Computed values

Formula, Space group, System, Functional, Remark, Result, measured
TaAsSe, P4/nmm, -, WC, -, N(E) within ~0.2 eV of EF 0.718 states/eV per atom, -
Lu4Te3S4, C2/m, -, PET-OMat-S (machine-learned potential), -, cell volume per atom 26.4 A^3/atom, -
ZnPdAg3, Cm, -, GGA-PBEsol, -, cell volume per atom 15.6 A^3/atom, -
Nb3S2Te4, P3m1, -, r²SCAN+rVV10, -, cell volume per atom 25.1 A^3/atom, -
WFe2Ni, P4/mmm, -, GGA-PBEsol, without LO-TO splitting, highest phonon wavenumber at q = 0 (without LO–TO splitting) 269 cm-1, -
NbAu6Ag, C2/m, "-3.6% uniaxial strain along [001], other dimensions held", GGA-PBEsol, -, N(E) within ~0.2 eV of EF 0.446 states/eV per atom; E(ε) − E(0) 15.51 meV/atom; stress along the uniaxial loading direction (positive for tension) -8.322 GPa, -
RbAu2PSe4, I222, "+2.25% biaxial strain in the (001) plane, other dimensions held", MVS, -, average electron effective mass 0.93 m_0, -
Ba2ZnAsSb, Cmc2_1, -, r²SCAN, -, heat of formation -1.10 eV atom⁻¹, -
R-Nb2O5, -, "+2% biaxial strain in the (010) plane, other dimensions held", r²SCAN, -, computed energy band gap 2.83 eV, unstrained Nb2O5 (phase not stated): band gap 3.4 eV (approximate)
CuMoF6, P-3, -, N12, doubtful: it includes the strain energy of another functional's geometry, E − E(R-3 ordering) 234.5 meV/atom, -
Y4HfRh5, P4/mmm, -, GGA-PBEsol, -, N(E) within ~0.2 eV of EF 0.493 states/eV per atom, -
HfTiNb2Si8, P2, -, rev-vdW-DF2, -, N(E) within ~0.4 eV of EF 0.285 states/eV per atom, -
Ti3MoSi4C8, R3m, -, PET-OMat-S (machine-learned potential), -, lowest zone-center optical phonon frequency (negative if imaginary) 43.87 cm-1, -
MgCd4Se5, I-4, -, GGA-PBEsol, -, heat of formation -0.69 eV atom⁻¹, -
KFeAlH6, P312, -, GGA-PBEsol, -, cell volume per atom 10.2 A^3/atom, -
Cu2MnSnS4, Fmm2, -, HISS, -, computed energy band gap 2.10 eV, "Cu2MnSnS4 (stannite, I-42m): band gap 1.59 eV (direct)"
InGaN2, Cmmm, -, GGA-PBEsol, -, ρ_calc 7.692 g/cm3; mean nearest-neighbor separation 2.339 Å; lattice constant a 5.638 Å; cell parameter along the b axis 11.41 Å; lattice parameter c 2.854 Å; average distance from the N site to the atoms in its nearest-neighbour shell 2.588 Å, -
HfIr7, Fm-3m, -, WC, -, N(E) within ~0.2 eV of EF 0.747 states/eV per atom, -
MgPb3Se2Te2, R3m, -, r²SCAN, -, heat of formation -0.71 eV atom⁻¹, -
Ti8Cd, I4/mmm, -, r²SCAN, -, computed energy band gap 0.00 eV, -
tetragonal WB, -, -, r²SCAN, -, cell volume per atom 10.4 A^3/atom, volume 10.27 Å³/atom (diffraction)
α′-Ag3In, -, +1.2% uniaxial strain along [110], vdW-DF2, -, N(E) within ~0.2 eV of EF 0.349 states/eV per atom; mean Fermi velocity ⟨vF⟩ 10.90 10⁵ m/s; E(ε) − E(0) -0.170 meV/atom; stress along the uniaxial loading direction (positive for tension) 0.115 GPa, -
Ti2AlN, P63/mmc, -, r²SCAN, -, cell volume per atom 13.1 A^3/atom, -
VAu4, C2/m, "-2.4% biaxial strain in the (001) plane, other dimensions held", HSE, -, magnetic moment per atom 0.00 μB/atom, "unstrained VAu4 (I4/m): saturation moment per atom 0.2 μB (approximate, one of several experimental values)"